- RuB (Immm, no. 71): DFT (PBEsol) average volume per atom 10.1 Å3/atom
- Sr₆SSe₃Te₂ (C2/m, no. 12): SG4 average volume per atom 31.4 Å3/atom
- CaMgMo₂O₈ (P422, no. 89): WC average volume per atom 11.6 Å3/atom
- SrCa₃Sn₂O₈ (Amm2, no. 38): hybrid DFT (HSE06) average volume per atom 14.0 Å3/atom
- FrCdI3 (C2/m): hybrid DFT (HSE06) average volume per atom 52.0 Å3/atom
- CaZrO₃ (Cmcm, no. 63): hybrid DFT (HSE06) average volume per atom 12.6 Å3/atom; vs experiment: CaZrO3 (Pm-3m): volume 12.99 Å³/atom (diffraction)
- Ba₃Al₂Ge₄ (C2/m, no. 12): DFT (PBEsol) average volume per atom 26.4 Å3/atom
- SiC (P42/mnm): PET-OMat-S (machine-learned potential) average volume per atom 10.9 Å3/atom; vs experiment: SiC (R3m): volume 10.33 Å³/atom (diffraction)
- ZnHg7Se4Te4 (P3m1): Stillinger-Weber (force field) average volume per atom 30.1 Å3/atom
- Co₅Cu₂ (R3̄m, no. 166): MEAM (force field) average volume per atom 11.3 Å3/atom
- Mg₄ZrAg₅ (P4/mmm, no. 123): PET-OMat-S (machine-learned potential) average volume per atom 18.9 Å3/atom
- Rb6Na2Au4BiSb3 (Cm): PET-OMat-S+D3(BJ) (machine-learned potential) average volume per atom 33.9 Å3/atom
- ScAg₂Al₃ (P6/mmm, no. 191): PET-OMAD-S (machine-learned potential) average volume per atom 17.6 Å3/atom
- Mo2InGaO8 (C2): DFT (r2SCAN) average volume per atom 11.0 Å3/atom
- Ti₆C₂N (P4₂/mnm, no. 136): PET-OMAD-S (machine-learned potential) average volume per atom 12.5 Å3/atom
- Ba₃As₂Sb (P6̄2m, no. 189): DFT (r2SCAN) average volume per atom 38.9 Å3/atom